Computed values

1. wurtzite manganese monoxide in P6₃mc, hexagonal: r2SCAN+U cell volume per atom 13 Å³ per atom; vs measured: volume = 13.26 Å³/atom (diffraction)
2. Ba1 Cs1 F3 in R3c, rhombohedral: DFT-HSE06 calculated band gap Eg 7.6 eV